* Ba₂IrPdIn₄ (Amm2, no. 38): BLYP N(E) within ~0.2 eV of EF 0.476 states/eV per atom
* BaAgSb (P6̄m2, no. 187): PBEsol+D3(BJ) volume per atom 28.9 A^3/atom; vs expt.: BaAgSb (P63/mmc): volume = 30.99 Å³/atom (diffraction)
* Ti₄AlC₂O (P6̄m2, no. 187): HISS (remark: without LO-TO splitting) top zone-centre optical mode 711 cm^-1
* Mn₈Co₁₀NiPd (I4/mmm, no. 139), at 7.5 GPa: PBEsol cell length a 3.910 Å, cell length c 28.24 Å, ρ 9.186 g/cm³, avg. NN distance rNN 2.387 Å, minimum first-shell coordination distance d_min of Co 2.337 Å, maximum first-shell bond length around cobalt 2.789 Å
* NbNi₂Si₃ (R3m, no. 160): PET-OMat-S (machine-learned potential) VRH shear modulus G 65.01 GPa, modulus of elasticity (Hill average) 171.3 GPa, elastic stiffness coefficient c11 240.7 GPa, elastic stiffness coefficient c12 107.0 GPa, elastic stiffness coefficient c13 113.0 GPa, elastic stiffness coefficient c33 264.8 GPa
* Sn₂PtSe₆ (P3̄m1, no. 164): vdW-DF-C09 (remark: doubtful: it relaxed to a cell whose proportions differ from the given one's by over 8%) E_f -0.36 eV/atom
* ZrSi₃C₂Ge₂ (P4̄m2, no. 115): PET-MAD-S 1.6 (machine-learned potential) volume per atom 15.1 A^3/atom
* O3-NaCoO₂, +1% uniaxial strain along [1-100], other dimensions held: WC (remark: doubtful) CBM effective mass 1.10 m_e
* KLaTi2O6 (Fm-3m): MACE-MPA-0 (machine-learned potential) volume per atom 12.1 A^3/atom
* TaNi3Ge2 (P63/mmc): PET-OMat-S (machine-learned potential) E_f -0.31 eV/atom
* MgTiGa2 (P4/mmm): WC volume per atom 16.2 A^3/atom
* LaLiCdAs2 (P3m1), -0.75% biaxial strain in the (0001) plane: PET-OMAD-S (machine-learned potential) volume per atom 23.0 A^3/atom